InBi (indium bismuthide), thin (100)-oriented layer, about 12 Å thick, with P for the outermost Bi
functional: DFT-PBE
work function: 4.20 eV

YCI, Te_I in a sheet, 1 in 8
functional: DFT-PBE
remark: doubtful
work function: 4.32 eV

MoP4 (C2/c), (001) surface, 10.8 Å film
functional: DFT-PBEsol
work function: 4.90 eV

TiS2 (P-3m1), sheet, 2 layers
functional: DFT (LDA)
work function: 6.06 eV

ordered Hf0.5Zr0.5N (P-6m2), (11-20) facet, 7.9 Å film
functional: DFT-PBEsol
work function: 3.81 eV

NbSe2 (niobium diselenide) (P63/mmc), ultrathin sheet, 1 layer
functional: rev-vdW-DF2
work function: 5.72 eV
measured: NbSe2 (P63/mmc): work function 5.9 eV

Li3LaBi2, thin (10-10)-oriented layer, about 12 Å thick, with In for the outermost Li
functional: RPBE
work function: 4.06 eV

ZrWC2, thin (11-20)-oriented layer, about 9 Å thick (on the ordered crystal's own axes), with Mo for the outermost W
functional: DFT-PBEsol
work function: 3.75 eV

NbSTe (R3m), ultrathin sheet, 1 layer
functional: PBE+D3(BJ)
remark: doubtful
work function: 5.17 eV

MnVC2 (P-6m2), (11-20) surface, 5.4 Å film
functional: DFT-PBEsol
remark: doubtful
work function: 4.34 eV

ScVSi4 (F222), (1 1 0) facet, 8.3 Å film
functional: DFT (r2SCAN)
work function: 3.85 eV

NiSi (Pmmn), (001) surface, 9.4 Å film
functional: DFT-PBEsol
work function: 4.57 eV
measured: NiSi (Pnma): work function 4.7 eV

RhCuAl4 (I422), (1 0 0) facet, 5.9 Å film
functional: DFT-PBE
work function: 4.31 eV

WPI (P63mc), ultrathin sheet, 2 layers
functional: r²SCAN+rVV10
remark: doubtful
work function: 3.08 eV

MoCrSi2 (P21), (0 0 1) facet, 9.4 Å film
functional: DFT-PBEsol
work function: 4.22 eV

D0a TaNi3, (1 0 0) facet, 8.5 Å film
functional: DFT-PBE
work function: 4.80 eV